Calculated properties

* Th2S3 in Pnma: BEEF-vdW volume 23.6 Å³ per atom; vs experiment: volume 23.61 Å³/atom (diffraction)
* chalcopyrite CdSnP2 in I-42d, on the r2SCAN+rVV10 structure: HISS calculated least direct gap 1.58 eV; vs experiment: band gap 1.16 eV (300 K, reflectance spectra)
* ferroelectric lithium niobate: BLYP bulk modulus 97 GPa; vs experiment: bulk modulus 112 GPa
* C14 ScMn2 in P63/mmc: vdW-DF-cx spin moment of Mn 1.03 μB
* lithium tetraborate (Li2B4O7) in I41cd, No. 110: vdW-DF2 volume 9.5 Å³ per atom; vs experiment: volume 8.89 Å³/atom (diffraction)
* delafossite CuLaO2 in R-3m, No. 166: LDA lattice constant a 3.797 Å, lattice constant c 16.549 Å; vs experiment: a = 3.833, c = 17.092 Å (delafossite)
* β-K2SO4-type thallium selenate: r2SCANh bulk modulus 23 GPa
* manganese metasilicate clinopyroxene: B3LYP formation energy -2.66 eV per atom; vs experiment: MnSiO3 (rhodonite, P-1): formation enthalpy -1320.9 kJ/mol (298.15 K)